orthorhombic MnCuCoNi₅ [Pmmm, No. 47]
functional: DFT-PBEsol
total magnetic moment per atom: 0.86 μB per atom

tetragonal PrBi₂O₄I [P4/mmm, No. 123], P = 16 GPa
functional: DFT-PBEsol
total magnetic moment per atom: 0.23 μB per atom

monoclinic Mn₂FeNi [P2/m, No. 10]
functional: DFT-PBE
remark: doubtful
total magnetic moment per atom: 0.49 μB per atom

trigonal LiPtFeF₆ [P3̄1c, No. 163]
functional: PBE+U
total magnetic moment per atom: 0.33 μB per atom

tetragonal MnPdNi₂ [P4mm, No. 99]
functional: DFT (LDA)
total magnetic moment per atom: 1.32 μB per atom

trigonal MnZnSe₂ [P3m1, No. 156]
functional: DFT-PBE
total magnetic moment per atom: 1.25 μB per atom

spinel cadmium thiochromite [Fd3̄m, No. 227], -0.5% biaxial strain parallel to (001)
functional: DFT-PBEsol
total magnetic moment per atom: 0.86 μB per atom
experimental value: unstrained CdCr2S4 (Fd-3m): saturation moment per atom = 0.8286 μB (single crystal, 4.5 K, SQUID magnetometry at 1 T)

orthorhombic AuFeOTe [Cmme, No. 67]
functional: DFT-PBE
total magnetic moment per atom: 0.00 μB per atom

hcp cobalt metal [P6₃/mmc, No. 194], +1.2% biaxial strain parallel to (0001)
functional: DFT (LDA)
total magnetic moment per atom: 1.53 μB per atom
experimental value: unstrained Co (hcp, P63/mmc): saturation moment per atom = 1.715 μB (0 K)

tetragonal MnFeGe₄ [I422, No. 97], -2% biaxial strain parallel to (100)
functional: DFT-PBEsol
total magnetic moment per atom: 0.38 μB per atom

hexagonal Cu₂FeSe₃ [P6̄m2, No. 187]
functional: DFT (r2SCAN)
remark: not the ground state
total magnetic moment per atom: 0.56 μB per atom

orthorhombic VRh₃O₆ [Cmmm, No. 65]
functional: DFT (r2SCAN)
total magnetic moment per atom: 0.29 μB per atom

hexagonal TiMn₂ [P6₃/mmc, No. 194], +2.4% biaxial strain parallel to (0001)
functional: DFT-PBE
remark: doubtful
total magnetic moment per atom: 0.32 μB per atom

trigonal MnVP₂ [P3̄m1, No. 164]
functional: DFT (LDA)
total magnetic moment per atom: 0.34 μB per atom

cubic Au₂CoSn [Fm3̄m, No. 225]
functional: rSCAN
total magnetic moment per atom: 0.52 μB per atom

tetragonal SrCa₂Mn₂O₆ [I4/mmm, No. 139]
functional: DFT (r2SCAN)
total magnetic moment per atom: 0.00 μB per atom

tetragonal Co₇PtPd₆ [P4/mmm, No. 123]
functional: DFT-PBEsol
total magnetic moment per atom: 1.11 μB per atom

trigonal Ag₁₄Fe₂O₉ [P3̄, No. 147]
functional: PBE+U
total magnetic moment per atom: 0.00 μB per atom

cubic Fe₂HfO₄ [Fd3̄m, No. 227]
functional: DFT-PBEsol
total magnetic moment per atom: 1.14 μB per atom

rhombohedral VCo₈Ni₃Ga₄ [R3̄m, No. 166]
functional: DFT-PBE
total magnetic moment per atom: 0.62 μB per atom

tetragonal La₄Fe₃O₁₀ [I4/mmm, No. 139]
functional: DFT (r2SCAN)
remark: doubtful
total magnetic moment per atom: 0.65 μB per atom

vanadium tribromide, freestanding sheet, ε_biax = +0.5% in plane
functional: PBE+U
total magnetic moment per atom: 0.50 μB per atom

tetragonal CoAg [P4/nmm, No. 129]
functional: DFT (r2SCAN)
total magnetic moment per atom: 0.95 μB per atom

cubic BaSrFeBiO₆ [F4̄3m, No. 216]
functional: revTPSS
remark: not the ground state
total magnetic moment per atom: 0.29 μB per atom

K4CrPtF12 [R-3m], +1.5% biaxial strain in the (0001) plane, other dimensions held
functional: HSEsol
total magnetic moment per atom: 0.11 μB per atom

Sr2CoMnO5 [P4/mmm]
functional: BLYP
total magnetic moment per atom: 0.61 μB per atom

tetragonal Mn₃Ag₂Cu₅ [P4/mmm, No. 123], +1.6% biaxial strain in (001), no Poisson relaxation
functional: DFT (LDA)
total magnetic moment per atom: 1.07 μB per atom

tetragonal TiVO₄ [I4̄m2, No. 119], F₂₂₂ before optimization
functional: DFT-PBE
total magnetic moment per atom: 0.17 μB per atom

hexagonal ordered MnSe₀.₅Te₀.₅ [P6̄m2, No. 187], +0.5% biaxial strain parallel to (112̄0)
functional: DFT-PBE
total magnetic moment per atom: 0.00 μB per atom

orthorhombic Mo₃Mn₃B₈ [Pmm2, No. 25]
functional: DFT-PBE
total magnetic moment per atom: 0.39 μB per atom

MnPBr [Pca21], spins alternating (001) planes
functional: DFT (LDA)
total magnetic moment per atom: 0.00 μB per atom

Cu3Co [Fm-3m], on the lattice of Cu3Al
functional: DFT (r2SCAN)
total magnetic moment per atom: 0.50 μB per atom